[DFT (r2SCAN)] Hf3Ni3Zn2 [P63/mcm]: cell volume per atom = 15.2 Å³ per atom
[hybrid DFT (HSE06)] layered perovskite calcium pyroniobate [P21]: cell volume per atom = 12.7 Å³ per atom; vs lab value: volume = 12.75 Å³/atom (diffraction)
[r2SCAN+rVV10] Ba2Nb5O9 [P4/mmm]: cell volume per atom = 13.3 Å³ per atom; vs lab value: volume = 13.29 Å³/atom (diffraction)
[HSE06+D3] Hg3TiO2F6 [R-3m]: cell volume per atom = 14.4 Å³ per atom